DFT results

Calculations on Mg$_{2}$CdO$_{3}$ [P3m1] with HSE06 yield a min. optical phonon freq. at Γ (imag. as negative) of 71.27 cm-1.
With PET-MAD-S 1.6+D3(BJ) (machine-learned potential), we obtain for Na$_{4}$SeS [P4/mmm] a volume per atom of 23.7 Å^3/atom.
Calculations on TeO$_{3}$ (tellurium(VI) oxide) [Pnna] with HSE06+BSE yield a binding energy of the first direct exciton of 0.564 eV and a n at 589 nm including e–h interaction of 2.051.
With optB88-vdW, we obtain for AgHf [P4/nmm] an electronic density of states near the Fermi level (within about 0.4 eV) of 0.518 states/eV per atom.
Calculations on LaScSe2O2 [Aea2] with PBEsol yield a max. Γ phonon freq. (computed cell) of 533.4 cm-1.
Calculations on BaCaAuBi [F-43m] with r2SCAN yield a min. optical phonon freq. at Γ (imag. as negative) of 36.24 cm-1.
With r2SCAN, we obtain for Li$_{2}$Cd$_{2}$PBi [R3m] a density ρ of 5.840 g/cc, an average nearest-neighbour interatomic distance of 2.702 Å, an a of 4.580 Å, a c of 22.48 Å and an average of the 8 shortest interatomic distances from the Bi site of 2.898 Å.
Calculations on In3Ga [Pm-3m] with PBEsol yield a volume per atom of 23.6 Å^3/atom.
With r2SCAN, we obtain for K$_{4}$H$_{2}$O$_{2}$BrCl [Pm] a formation enthalpy of -1.72 eV/atom.
With rVV10, we obtain for HgPbSe$_{2}$ [R3m] a formation enthalpy of -0.15 eV/atom.
With HSE06, we obtain for PtNiF$_{6}$ [R-3] (+0.75% biaxial strain in the (10-10) plane) a volume per atom of 12.7 Å^3/atom. As measured, unstrained PtNiF6 (R-3) has a volume of 12.00 Å³/atom (diffraction).
Calculations on Li$_{2}$Cs$_{2}$SSe [P4mm] with BLYP (remark: without LO-TO splitting) yield a highest-frequency Γ mode without LO–TO splitting of 358 cm-1.
With HSE06+D3(BJ), we obtain for GeSiC$_{2}$ [P-6m2] (at 6 GPa) a calculated band gap E$_{g}$ of 1.78 eV.
Calculations on AlGa$_{3}$N$_{3}$Sb [Cm] (+2.4% biaxial strain in the (001) plane) with HSE06 yield a calculated band gap E$_{g}$ of 0.33 eV.
With WC, we obtain for Y4ZnAl [P4/mmm] a calculated band gap E$_{g}$ of 0.00 eV.
Calculations on anatase-type ZrO2 [I41/amd] with PET-OMat-S (machine-learned potential) yield a lattice thermal conductivity (κ$_{xx}$ + κ$_{yy}$ + κ$_{zz}$)/3 at 300 K of 13.23 W/(m·K), a κ$_{ph}$(300 K) perpendicular to the c axis of 15.36 W/(m·K), a c-axis κ$_{lat}$ at 300 K of 8.988 W/(m·K) and an isotopically pure lattice thermal conductivity κ$_{pure}$ at 300 K, averaged over x, y and z of 13.36 W/(m·K). In the lab, ZrO2 (phase not stated) shows a thermal conductivity of 0.0195 W/(cm K) (ceramic, 298 K), a thermal conductivity of 2 W/(m K) (273 to 1473 K) and a thermal conductivity of 2 W/(m K) (typical value).
Calculations on HgAlSI [P3m1] with PBEsol yield a volume per atom of 28.7 Å^3/atom.
Calculations on BaSrAu4 [P6/mmm] with SCAN (remark: doubtful: it includes the strain energy of another functional's geometry) yield a formation enthalpy of -0.89 eV/atom.
With TASK, we obtain for SnZn$_{4}$S$_{5}$ [I4/mmm] an electronic density of states near the Fermi level (within about 0.2 eV) of 0.105 states/eV per atom.
With AM05, we obtain for CuYLa$_{2}$O$_{6}$ [P2/m] a formation enthalpy of -2.72 eV/atom.
With PBEsol, we obtain for VTiB$_{4}$ [Immm] a longitudinal acoustic velocity (polycrystalline average) of 11.38 km s⁻¹, a transverse acoustic velocity v$_{T}$ in polycrystalline form of 7.355 km s⁻¹ and a θ$_{D}$ from the mean sound velocity of 1201 K.
With PET-MAD-S 1.6+D3(BJ) (machine-learned potential), we obtain for Hg$_{4}$At$_{3}$Br$_{5}$ [Cm] a volume per atom of 35.9 Å^3/atom.
With r2SCAN, we obtain for Ge4TeSeS4 [P1] a θ$_{D}$ from the mean sound velocity of 132.1 K.
Calculations on Zr$_{3}$GeO$_{8}$ [I-42m] with PET-MAD-S 1.6 (machine-learned potential) yield a volume per atom of 11.0 Å^3/atom. As measured, Zr3GeO8 (I-42m) has a volume of 10.91 Å³/atom (diffraction).
With rVV10, we obtain for SnAs$_{2}$Se$_{4}$ [R-3m] a min. optical phonon freq. at Γ (imag. as negative) of -42.70 cm-1.
Calculations on NbTiC2 [P4/mmm] with r2SCAN yield a resistivity ρ at 300 K of 18.0 μΩ·cm.
With PET-MAD-S 1.6 (machine-learned potential), we obtain for RuNbC [P3m1] a G$_{Hill}$ of 56.21 GPa, an isotropic Young's modulus in the Voigt–Reuss–Hill (VRH) scheme of 156.2 GPa, a C$_{11}$ of 303.9 GPa, a C$_{12}$ of 221.2 GPa, a C$_{13}$ of 175.2 GPa and a C$_{33}$ of 361.8 GPa.
Calculations on VTiGe [P-62m] with PBEsol yield a bulk modulus B of 163 GPa.
Calculations on Th$_{2}$NiMgN$_{4}$ [Pmm2] with rev-vdW-DF2 yield an electronic density of states near the Fermi level (within about 0.2 eV) of 0.243 states/eV per atom.
Calculations on Ag$_{2}$SiS$_{3}$ [Cc] (at 8 GPa) with PBEsol yield a volume per atom of 17.4 Å^3/atom.
Calculations on CrRu [Pm-3m] with BEEF-vdW yield a magnetic moment of 0.98 μB/atom.
With r2SCAN, we obtain for GaZnAsS [R3m] a min. optical phonon freq. at Γ (imag. as negative) of 67.90 cm-1, a lattice thermal conductivity (κ$_{xx}$ + κ$_{yy}$ + κ$_{zz}$)/3 at 300 K of 20.13 W/(m·K), a κ$_{ph}$(300 K) perpendicular to the c axis of 20.35 W/(m·K) and an isotopically pure lattice thermal conductivity κ$_{pure}$ at 300 K, averaged over x, y and z of 20.74 W/(m·K).